With DFT-r2SCAN, we obtain for BaMgTe₂O₇ (#40) a volume of 14.1 Å³/atom. As measured, it has a volume of 14.04 Å³/atom (296 K, diffraction). With PBE+D3, we obtain for Li₂Sr₂Mg₂O₅ (#164) a volume of 11.9 Å³/atom. With DFT-PBE, we obtain for wurtzite aluminium antimonide a volume of 30.1 Å³/atom. Measurements on AlSb (F-43m) find a volume of 28.86 Å³/atom (diffraction). With DFT-PBE, we obtain for Ni₂Ga₂Sn (#116) a volume of 16.2 Å³/atom. With DFT-r2SCAN, we obtain for Hf₂TiGeO₈ (#3) (+0.75% [001] uniaxial strain) a volume of 12.4 Å³/atom. Calculations on Sc₂TaVO₈ (#82) (-1% isotropic strain within the (001) plane) with MACE-MPA-0 (machine-learned potential) yield a volume of 11.1 Å³/atom. With MACE-MPA-0+D3(BJ) (machine-learned potential), we obtain for YLuTa₂O₈ (#3) (+2.4% isotropic strain within the (010) plane) a volume of 12.3 Å³/atom. Calculations on BaSrIn₆ (#225) with DFT-r2SCAN yield a volume of 29.6 Å³/atom. Calculations on mohite (dicopper tin trisulfide) (-3% isotropic strain within the (001) plane) with PET-MAD-S 1.6 (machine-learned potential) yield a volume of 19.2 Å³/atom. Experiment gives unstrained Cu2SnS3 (Cc) a volume of 20.06 Å³/atom (293 K, diffraction). With DFT-r2SCAN, we obtain for Pb₂TiMoO₆ (#87) a volume of 12.5 Å³/atom. Calculations on Re₃B (#63) (at 12 gigapascals) with rSCAN yield a volume of 12.0 Å³/atom. In the lab, Re3B (Cmcm) at ambient pressure shows a volume of 12.21 Å³/atom (diffraction). With SevenNet-l3i5 (machine-learned potential), we obtain for Y₂ScAlO₆ (#187) (at 3 gigapascals) a volume of 12.8 Å³/atom. With DFT-PBEsol, we obtain for silicon(IV) oxide (SiO₂) (#9) (-3% [100] uniaxial strain) a volume of 15.3 Å³/atom. In the lab, unstrained SiO2 (Cc) shows a volume of 14.74 Å³/atom (diffraction). With PET-MAD-S 1.6 (machine-learned potential), we obtain for BaZnSe₂ (#156) (at 1.5 gigapascals) a volume of 32.0 Å³/atom. Calculations on NdNaOS (#129) with MACE-MPA-0 (machine-learned potential) yield a volume of 19.1 Å³/atom. With DFT-PBEsol, we obtain for Ca₂Ti₂MnO₈ (#12) (+2% isotropic strain within the (001) plane) a volume of 12.0 Å³/atom.